PBEsol predicts that lanthanum tantalate (I$\bar{4}$m2, No. 119) has a lattice parameter a of 4.020 Å, a lattice parameter c of 11.89 Å, a ρ of 6.632 g/cc, a mean nearest-neighbor separation of 2.034 Å, a shortest O–neighbor distance in the first coordination shell of 1.971 Å and a maximum first-shell bond length around oxygen of 2.023 Å.

PBE+D3(BJ) predicts that the vanadium tantalum selenide VTaSe$_4$ (P$\bar{6}$m2, No. 187) (+1.6% (0001) biaxial strain) has a lattice parameter a of 3.429 Å, a lattice parameter c of 11.99 Å, a ρ of 7.451 g/cc, a mean nearest-neighbor separation of 2.555 Å, a shortest Se–neighbor distance in the first coordination shell of 2.514 Å and a maximum first-shell bond length around selenium of 2.595 Å.

PBE gives breathing pyrochlore CuGaCr$_4$S$_8$ (under uniaxial strain of -1% in the [111] direction) a lattice parameter a of 9.958 Å, a ρ of 4.021 g/cc, a mean nearest-neighbor separation of 2.329 Å, a shortest Cr–neighbor distance in the first coordination shell of 2.367 Å and a maximum first-shell bond length around chromium of 2.440 Å. In the lab, unstrained CuGaCr4S8 (cubic breathing pyrochlore (A-site ordered spinel), F-43m) shows a = 9.907 Å (35 K, powder XRD).

r²SCAN gives ZrTiWSi6 (P2) (+1.5% biaxial strain in the (001) plane) a lattice parameter a of 4.847 Å, a cell length b of 6.688 Å, a lattice parameter c of 4.771 Å, a ρ of 6.080 g/cc, a mean nearest-neighbor separation of 2.582 Å and a shortest W–neighbor distance in the first coordination shell of 2.594 Å.